DFT results

* SrAgAs [P63/mmc]: r²SCAN volume 24.9 Å³ per atom [expt.: volume 24.55 Å³/atom (diffraction)]
* intermetallic VRuIrAl [F-43m]: r²SCAN net moment 0.25 μB per atom
* intermetallic Rh₄Pd [Immm]: r²SCAN states at the Fermi level per eV per atom of its element (Rh 4d) 1.41, states at the Fermi level per eV per atom of its element (Pd 4d) 0.99
* BaSrH2Cl2 [P4mm]: r²SCAN mean Bader charge (Ba) 1.51 e, mean Bader charge (Sr) 1.59 e, mean Bader charge (H) -0.72 e, mean Bader charge (Cl) -0.83 e
* CsHoCoSe₃ (cesium holmium cobalt selenide) [Cmcm]: HSE (remark: 4f levels left out) calculated least direct gap 2.30 eV
* BiCu₂O₆As [Pnma]: r2SCAN+U energy of formation -1.24 eV per atom
* Sr2YGaCr2O7 [Ima2]: r2SCAN+U electron density of states mass 0.63 m_e, effective density of conduction states at 300 K 1.2e+19 per cm³, distance to the next conduction band of its spin 0.81 eV, hole mass 1.5 m_e, hole density of states mass 6.6 m_e, effective density of valence states at 300 K 4.2e+20 per cm³
* Hf₂NbVGe₂ (hafnium niobium vanadium germanide) [Immm]: r²SCAN mean Bader basin volume (Hf) 15.4 Å³, mean Bader basin volume (Nb) 16.6 Å³, mean Bader basin volume (V) 12.2 Å³, mean Bader basin volume (Ge) 22.0 Å³
* Zr2Ni2InBi [I-42d]: r2SCAN shifted to the HSE06 gap refractive index at 589 nm (across c) 4.55, refractive index at 589 nm (along c) 4.57
* Ti₆SiSb₂ [P-62m]: r²SCAN interband ε2 (0.5 eV) 42, interband ε2 (0.75 eV) 48, interband ε2 (1 eV) 41, interband ε2 (1.25 eV) 39, interband ε2 (1.5 eV) 38, interband ε2 (2 eV) 14
* YLiRb₂At₆ [Fm-3m]: r2SCAN+rVV10 electron density of states mass 4.8 m_e, effective density of conduction states at 300 K 2.6e+20 per cm³, distance to the next conduction band 0.00 eV, hole mass 0.98 m_e, hole density of states mass 4.1 m_e, effective density of valence states at 300 K 2.1e+20 per cm³
* intermetallic Ta₂Nb₂Mn [I4/mmm]: r²SCAN (remark: metallic, and in good metals electrons carry most of the heat) bulk over shear modulus 2.88, longitudinal sound speed 4.94 km/s, transverse sound speed 2.41 km/s, mean sound speed 2.71 km/s, Debye temperature 317 K, minimum lattice thermal conductivity 0.84 W/(m K)
* CsErZnSe3 [Cmcm]: HSE (remark: 4f levels left out) calculated least direct gap 3.13 eV [expt.: optical gap 2.56 eV (for the face normal to the 10.9 Å axis, at an unstated temperature, by optical absorption, on a single crystal)]
* Ra₃Yb₄O₉ (radium ytterbium oxide) [R32]: r²SCAN other spins edge below the valence band top 0.53 eV, other spins edge above the conduction band bottom 2.32 eV
* NaCdBr₃ (sodium cadmium bromide) [R-3]: r2SCAN+rVV10 hole mass (in the ab plane) 1.9 m_e, hole mass (along c) 5.9 m_e
* Sm2O2Se [P-3m1]: r²SCAN shear modulus 61.9 GPa, Young's modulus 157 GPa, Poisson ratio 0.27, density 7.34 g/cm³, hydrostatic bulk modulus 114 GPa, universal anisotropy index 0.10